Computed values

According to DFT-PBEsol, C3 Mg2 in C2/m, No. 12 ([001] axis strained uniaxially by +2.4%) has a volume of 11 Å³/atom.

At the PET-OMAD-S (machine-learned potential) level, Ta1 Ti5 in P-62m, No. 189 (remark: doubtful: the cell is unstable against strain in DFT) shows a shear modulus (Hill average) of 53.73 GPa, a Young's modulus (Hill average) of 140.7 GPa, an elastic constant C11 of 199.8 GPa, an elastic constant C12 of 81.00 GPa, an elastic constant C13 of 81.81 GPa and an elastic constant C33 of 218.2 GPa.

According to DFT-r2SCAN, BaAgSn3 in I4mm (remark: without LO-TO splitting) has a highest zone-center phonon of 158 cm-1.

At the MN15-L level, Al1 Cl1 H1 in I4/mmm, No. 139 shows a calculated band gap of 2.6 eV.

At the DFT-HSE06 level, Ag3 Te8 Y3 Zr1 in R-3m, No. 166 (using the Y3In3ZrTe8 cell parameters) shows a calculated smallest direct gap of 1.134 eV.

According to PBE0+SOC, ordered InP0.5Sb0.5 in I-42d, No. 122 has a calculated band gap of 1.2 eV.

According to DFT-PBEsol, Cd1 Pb4 S3 Se2 in I4mm, No. 107 has a lowest optical phonon at the zone centre (negative if imaginary) of 10.24 cm⁻¹.

At the r²SCAN+rVV10 level, ordered Hf0.75Ti0.25O2 in C2/m, No. 12 (using the Hf3ZrO8 cell parameters) shows a calculated smallest direct gap of 2.807 eV.

According to PET-OMAD-S (machine-learned potential), Cu2 Mg1 S2 in P-3m1, No. 164 has a formation energy of -0.7 eV/atom.

At the SevenNet-0 (machine-learned potential) level, Cu2ZnIn2Se4S in Cm shows a shear modulus (Hill average) of 16.84 GPa, a Young's modulus (Hill average) of 45.48 GPa, a highest zone-centre vibration of the computed cell of 266.8 cm⁻¹, an energy of mixing from Cu2ZnIn2S5 and Cu2ZnIn2Se5 in the Cm structure of 0.825 meV/atom, a Poisson's ratio (Hill average) of 0.350 and a longitudinal speed of sound in a polycrystal of 3.731 km/s.

At the MS-B86bl level, Al6 Y1 Zr2 in P6/mmm, No. 191 shows a volume of 19 Å³/atom.

According to DFT-PBEsol, Mn5 Si1 in Cmmm, No. 65 has a formation energy of -0.2 eV/atom.

According to DFT-PBEsol, F3 K1 Li2 in Immm, No. 71 has an electron effective mass of 0.64 m_e.

According to DFT-r2SCAN, Cd1 Pb2 S3 in Immm, No. 71 has a density of 7.029 g/cm³, a mean distance to the nearest neighbour of 2.803 Å, a lattice constant a of 4.054 Å, a lattice constant b of 5.895 Å, a lattice constant c of 12.32 Å and a mean distance from the Cd site to its 6 nearest neighbours of 2.800 Å.

At the DFT-r2SCAN level, ordered CoGeS0.5Te1.5 in R3m, No. 160 shows a formation energy of 0.0 eV/atom.

According to DFT-r2SCAN, Ba1 Ca3 Cd1 Te5 in Cm, No. 8 has a hole mass (harmonic mean over directions) of 0.441 m_e, a shear modulus (Hill average) of 14.19 GPa, a Young's modulus (Hill average) of 37.31 GPa, a Poisson's ratio (Hill average) of 0.315 and a longitudinal speed of sound in a polycrystal of 3.270 km/s.

At the vdW-DF2 level, Al3 As1 In1 N3 in R3m, No. 160 (+1.5% biaxial strain parallel to (0001)) shows a volume of 16 Å³/atom.

According to PBEsol+D3, ZnBeSe2 in I-42d (+4.5% shear strain between [110] and [001]) has an energy relative to the unstrained cell of 6.327 meV/atom and a shear stress of 2.375 GPa.

According to DFT (LDA), ordered Ti2BiSb2.5As0.5 in Amm2, No. 38 (-1.2% biaxial strain parallel to (010)) has a density of states within about 0.4 eV of the Fermi level of 0.466 states/eV per atom, an energy relative to the unstrained cell of 3.844 meV/atom and a mean in-plane stress, positive in tension of -2.546 GPa.

According to DFT-r2SCAN, RuRh7 in Fm-3m (on the lattice of RuPt7) has an electron-phonon coupling constant λ of 0.650 and an electrons' mean free path at 300 K of 3.674 nm.

According to DFT-r2SCAN, ordered HgS0.25Se0.75 in P-43m, No. 215 has a lowest optical phonon at the zone centre (negative if imaginary) of 11.66 cm⁻¹.

According to DFT-r2SCAN, HfPt2Ag in I4/mmm has a resistivity at 300 K of 8 μΩ cm.

At the DFT-PBEsol level, ordered CaAl1.5Ga0.5Te4 in Pm, No. 6 (remark: doubtful) shows a static dielectric constant of 15.

According to DFT-HSE06, Ca2RhAgGa in Imm2 (remark: without LO-TO splitting) has a highest zone-center phonon of 234 cm-1.

According to SevenNet-0 (machine-learned potential), GaAl3N3As in Cm (at 6 GPa) has a volume of 13 Å³/atom.

According to DFT-PBEsol, Mo1 O5 V1 in P4/n, No. 85 has a magnetic moment of 0.1 μB/atom.

According to DFT-HSE06, N3 Ta1 W2 in P31m, No. 157 has a density of states within about 0.4 eV of the Fermi level of 0.367 states/eV per atom.

According to PBEsol on HSE06 bands + spin-orbit coupling, wurtzite BP ([11-20] axis strained uniaxially by -1.6%) has a hole mobility at 300 K (along the stress) of 5733 cm²/(V s). In experiments on unstrained BP (F-43m), the hole mobility is 70 cm²/(V s) (300 K).

According to DFT-r2SCAN, Ca1 Mg1 O6 Sn2 in R3, No. 146 has an electron effective mass of 0.34 m_e.

According to DFT (LDA), L10 IrMn has a volume of 12 Å³/atom. In experiments on IrMn (P4/mmm), the volume is 13.53 Å³/atom (diffraction).

According to DFT-PBEsol, orthorhombic tridymite (SiO2) in C2221, No. 20 has a longest distance from O to its first shell of neighbours of 1.620 Å.

According to DFT-PBEsol, H1 K1 S1 Zn1 in R-3m, No. 166 has a lowest optical phonon at the zone centre (negative if imaginary) of 60.14 cm⁻¹, a mean electronic relative permittivity of 4.352, a long-wavelength refractive index (mean over directions) of 2.086 and a birefringence (extraordinary less ordinary index) of -0.200.